alpha-zirconium (P63/mmc, hexagonal), -3.6% equibiaxial strain in (0001), other strain components zero by DFT-PBEsol -> theoretical band gap Eg 0.00 eV [observed: unstrained Zr (P63/mmc): band gap 0 eV (a metal, no gap)]
hexagonal Ga2TeSe (P-6m2, hexagonal), uniaxially strained by +1% along [11-20] by DFT-HSE06 -> theoretical band gap Eg 0.81 eV [observed: GaTe0.5Se0.5 (alloy, monoclinic, C2/m): band gap 1.8 eV (nanostructure, photoluminescence)]